GaTe (space group #186) by rev-vdW-DF2 (remark: doubtful: the gap is so narrow that the bands may be crossed or inverted) → calculated lowest direct bandgap 0.389 eV; vs measured: GaTe (P63/mmc): smallest direct gap = 1.45 eV (film, optical transmission)
alpha′-Ag₃In by r²SCAN → transverse wave speed cT in a polycrystalline solid 1.550 km/s, Debye temperature from elastic wave velocities 197.4 K
hcp Cd (space group #194) by PBEsol (remark: without LO-TO splitting) → highest-frequency Γ mode without LO–TO splitting 95 cm^-1
ordered Ta₀.₂₅Nb₀.₇₅Bi (space group #25), +1% uniaxial strain along [001] by PBE → cell parameter a 3.827 Å, b 3.847 Å, lattice constant c 12.70 Å, mass per unit volume 11.51 g/cm³, average nearest-neighbour interatomic distance 2.891 Å, minimum distance from Bi to its nearest neighbors 2.887 Å